DFT results

Q: What does r2SCAN+rVV10 give for Bi3SbS6 [P21/m]?
A: The cell volume per atom is 25.1 Å³/atom.

Q: What does r2SCAN give for CsTbTe4 [P4/nbm, No. 125]?
A: The cell volume per atom is 37.8 Å³/atom.

Q: What does r2SCAN+rVV10 give for TlCaPO4·6H2O [Pmn21, No. 31]?
A: The cell volume per atom is 10.0 Å³/atom.

Q: What does r2SCAN give for VCrB2 [Amm2, No. 38]?
A: The cell volume per atom is 8.6 Å³/atom.

Task: estimate the r2SCAN+D4 result for MoTeSe [P-3m1, No. 164].
Answer: cell volume per atom 23.2 Å³/atom

Task: estimate the HSE06+D3 result for kyawthuite (BiSbO4).
Answer: cell volume per atom 12.6 Å³/atom
When it is measured, the volume is 12.86 Å³/atom (293 K, diffraction).

Task: estimate the HSE06 result for Bi2WO6 [Aea2].
Answer: cell volume per atom 14.1 Å³/atom
As measured, Bi2WO6 (Pca21) has a volume of 13.55 Å³/atom (diffraction).

Task: estimate the r2SCAN result for Pt2CuBe [P4/mmm].
Answer: cell volume per atom 12.4 Å³/atom

Q: What does r2SCAN give for Mg2In7 [C2/m, No. 12]?
A: The cell volume per atom is 24.5 Å³/atom.

Q: What does r2SCAN give for Hf2VIr3 [R-3m]?
A: The cell volume per atom is 16.3 Å³/atom.

Q: What does optB88-vdW give for Sn4TeS3 [Pm, No. 6]?
A: The cell volume per atom is 27.8 Å³/atom.

Q: What does optB86b-vdW give for ZrPd [Cmcm, No. 63]?
A: The cell volume per atom is 18.8 Å³/atom.

Task: estimate the r2SCAN result for Y2CuGe [Amm2, No. 38].
Answer: cell volume per atom 22.6 Å³/atom

Task: estimate the r2SCAN result for CaAg4Ga2 [P42/mnm].
Answer: cell volume per atom 19.4 Å³/atom

Task: estimate the r2SCAN result for Y3Bi2Te [Immm].
Answer: cell volume per atom 30.8 Å³/atom

Q: What does r2SCAN give for Mg2CdZnSe4 [I-4]?
A: The cell volume per atom is 25.9 Å³/atom.

Q: What does r2SCAN+rVV10 give for Ag2CdSnTe3S [Cm, No. 8]?
A: The cell volume per atom is 30.7 Å³/atom.

Task: estimate the r2SCAN result for HfZr3O8 [I-42m, No. 121].
Answer: cell volume per atom 11.2 Å³/atom

Task: estimate the r2SCAN+D4 result for As2Se3 [R-3m].
Answer: cell volume per atom 23.2 Å³/atom
In the lab, As2Se3 (P21/c) shows a volume of 25.93 Å³/atom (diffraction).

Task: estimate the r2SCAN+rVV10 result for NiAs-type TiSb [P63/mmc, No. 194].
Answer: cell volume per atom 21.9 Å³/atom
In the lab, it shows a volume of 22.91 Å³/atom (diffraction).

Q: What does r2SCAN+U give for cubic perovskite KUO3?
A: The cell volume per atom is 16.0 Å³/atom.

Q: What does r2SCAN+rVV10 give for Mg4CoNi2C5 [P-1]?
A: The cell volume per atom is 12.6 Å³/atom.

Q: What does r2SCAN give for Ti6Sn2P [P-62m]?
A: The cell volume per atom is 17.5 Å³/atom.

Q: What does r2SCAN give for Hf2Pt3Zn [P4mm, No. 99]?
A: The cell volume per atom is 17.1 Å³/atom.